{"formula": "AgGaSe2", "sg": "No. 156", "case": "on the lattice of AgGaS2", "experiment": "unstrained AgGaSe2 (I-42d): band gap 1.83 eV", "xc": "HSE06", "calculated E_g (direct) [eV]": 1.401}